Calculated properties

## Hf2ZrVN4 [Pmm2, orthorhombic]
DFT-PBE results
remark: doubtful
density: 10.27 g/cm³
mean distance to the nearest neighbour: 2.195 Å
lattice constant a: 3.173 Å
lattice constant b: 4.475 Å
lattice constant c: 6.322 Å
mean distance from the V site to its 6 nearest neighbours: 2.240 Å

## MnCl2 [P-3m1]
rev-vdW-DF2 results
remark: not the ground state
density: 3.119 g/cm³
mean distance to the nearest neighbour: 2.530 Å
lattice constant a: 3.660 Å
lattice constant c: 5.773 Å
mean distance from the Mn site to its 6 nearest neighbours: 2.530 Å
observed: MnCl2 (scacchite, R-3m): density = 2.98 g/cm³ (specific gravity)

## Mg2CdZnS4 [P4mm, tetragonal]
DFT-PBEsol results
density: 4.161 g/cm³
mean distance to the nearest neighbour: 2.552 Å
lattice constant a: 3.686 Å
lattice constant c: 10.42 Å
mean distance from the S site to its 6 nearest neighbours: 2.606 Å

## Al3PAs2 [I-4m2]
DFT-PBE results
density: 3.204 g/cm³
mean distance to the nearest neighbour: 2.439 Å
lattice constant a: 4.001 Å
lattice constant c: 16.95 Å
mean distance from the Al site to its 4 nearest neighbours: 2.449 Å

## SnSSe [P6_3mc, hexagonal]
PBE+D3(BJ) results
density: 5.579 g/cm³
mean distance to the nearest neighbour: 2.705 Å
lattice constant a: 3.712 Å
lattice constant c: 11.46 Å
mean distance from the Sn site to its 6 nearest neighbours: 2.719 Å

## GaAlN2 [Cm, monoclinic]
DFT-PBE results
density: 4.624 g/cm³
mean distance to the nearest neighbour: 1.919 Å
lattice constant a: 11.65 Å
lattice constant b: 3.174 Å
lattice constant c: 5.491 Å
β of the conventional cell: 118.1 °

## InAlAs2 [P4/mmm, tetragonal]
DFT-PBEsol results
density: 5.895 g/cm³
mean distance to the nearest neighbour: 2.730 Å
lattice constant a: 3.879 Å
lattice constant c: 5.460 Å
mean distance from the In site to its 6 nearest neighbours: 2.739 Å

## AlMoN2 [P6_3/mmc, hexagonal]
DFT-PBE results
density: 6.588 g/cm³
mean distance to the nearest neighbour: 2.103 Å
lattice constant a: 2.827 Å
lattice constant c: 10.99 Å
mean distance from the Al site to its 6 nearest neighbours: 2.072 Å

## boron subarsenide (B6As)
DFT-PBEsol results
density: 3.610 g/cm³
mean distance to the nearest neighbour: 1.782 Å
lattice constant a: 6.131 Å
lattice constant c: 11.85 Å
mean distance from the As site to its 3 nearest neighbours: 1.996 Å
observed: density = 3.59 g/cm³ (boron carbide type, rhombohedral, 300 K, pycnometric), a = 6.142, c = 11.892 Å (hexagonal)

## zinc-blende ZnSe [F-43m]
DFT-PBE results
density: 5.071 g/cm³
mean distance to the nearest neighbour: 2.485 Å
lattice constant a: 5.740 Å
mean distance from the Se site to its 4 nearest neighbours: 2.485 Å
observed: density = 5.27 g/cm³ (zincblende), a = 5.66 Å (cF8)

## MgNb2O6 [P2/c, monoclinic]
DFT-PBEsol results
density: 4.884 g/cm³
mean distance to the nearest neighbour: 1.879 Å
lattice constant a: 14.16 Å
lattice constant b: 5.795 Å
lattice constant c: 5.075 Å
β of the conventional cell: 91.20 °
observed: MgNb2O6 (columbite, Pbcn): density = 5.04 g/cm³

## CuBiTe2 [Pnma, orthorhombic]
DFT-PBEsol results
density: 7.540 g/cm³
mean distance to the nearest neighbour: 2.639 Å
lattice constant a: 6.946 Å
lattice constant b: 4.369 Å
lattice constant c: 15.32 Å
mean distance from the Te site to its first shell of neighbours: 2.626 Å

## cubic perovskite CsCdF3 [Pm-3m, cubic]
DFT-PBEsol results
density: 5.641 g/cm³
mean distance to the nearest neighbour: 2.417 Å
lattice constant a: 4.465 Å
mean distance from the Cd site to its 6 nearest neighbours: 2.232 Å
observed: density = 5.639 g/cm³ (perovskite (cubic), 298 K, X-ray), a = 4.467 Å (cubic perovskite, 300 K, synchrotron powder x-ray diffraction)

## HgCd3S3Se [P3m1]
DFT-PBE results
density: 5.453 g/cm³
mean distance to the nearest neighbour: 2.586 Å
lattice constant a: 4.250 Å
lattice constant c: 13.88 Å
mean distance from the Cd site to its 4 nearest neighbours: 2.605 Å

## CaF2 [Pmc2_1, orthorhombic]
DFT-r2SCAN results
density: 3.050 g/cm³
mean distance to the nearest neighbour: 2.266 Å
lattice constant a: 3.475 Å
lattice constant b: 4.140 Å
lattice constant c: 5.911 Å
shortest distance from Ca to another atom: 2.206 Å
observed: CaF2 (CaF2 type, Fm-3m): density = 3.18 g/cm³

## RbZn2AsS [I-4m2]
DFT-PBE results
density: 3.866 g/cm³
mean distance to the nearest neighbour: 2.515 Å
lattice constant a: 4.499 Å
lattice constant c: 13.72 Å
mean distance from the Zn site to its 3 nearest neighbours: 2.444 Å

## YIn2AlN4 [I4/mmm]
DFT-PBEsol results
density: 6.874 g/cm³
mean distance to the nearest neighbour: 2.147 Å
lattice constant a: 4.675 Å
lattice constant c: 8.878 Å
mean distance from the Al site to its 2 nearest neighbours: 1.988 Å

## rock-salt SnS
DFT-PBEsol results
density: 5.296 g/cm³
mean distance to the nearest neighbour: 2.870 Å
lattice constant a: 5.740 Å
mean distance from the S site to its 6 nearest neighbours: 2.870 Å
observed: a = 5.8 Å (diffraction); SnS (orthorhombic, Pnma): density = 5.22 g/cm³ (298 K)

## AuAg9InSb [Pm, monoclinic]
DFT-PBEsol results
density: 11.02 g/cm³
mean distance to the nearest neighbour: 2.870 Å
lattice constant a: 5.868 Å
lattice constant b: 4.119 Å
lattice constant c: 9.232 Å
β of the conventional cell: 108.5 °

## AlGa5As6 [P31m, trigonal]
DFT-PBEsol results
density: 5.025 g/cm³
mean distance to the nearest neighbour: 2.449 Å
lattice constant a: 6.917 Å
lattice constant c: 6.581 Å
mean distance from the Al site to its 4 nearest neighbours: 2.457 Å

## BaSrHf2O6 [I-42m, tetragonal]
DFT-PBEsol results
density: 8.020 g/cm³
mean distance to the nearest neighbour: 2.205 Å
lattice constant a: 5.804 Å

## SnPb4SSe4 [C2/m, monoclinic]
DFT-PBEsol results
density: 7.847 g/cm³
mean distance to the nearest neighbour: 2.972 Å
lattice constant a: 14.15 Å
lattice constant b: 4.262 Å
lattice constant c: 10.45 Å
β of the conventional cell: 119.5 °

## AgCu2In [F-43m, cubic]
DFT-r2SCAN results
density: 9.374 g/cm³
mean distance to the nearest neighbour: 2.720 Å
lattice constant a: 6.281 Å
mean distance from the In site to its 8 nearest neighbours: 2.720 Å

## Nb4TaN5 [I4/mmm, tetragonal]
DFT-PBEsol results
density: 9.824 g/cm³
mean distance to the nearest neighbour: 2.167 Å
lattice constant a: 3.089 Å
lattice constant c: 22.05 Å
mean distance from the Ta site to its 6 nearest neighbours: 2.163 Å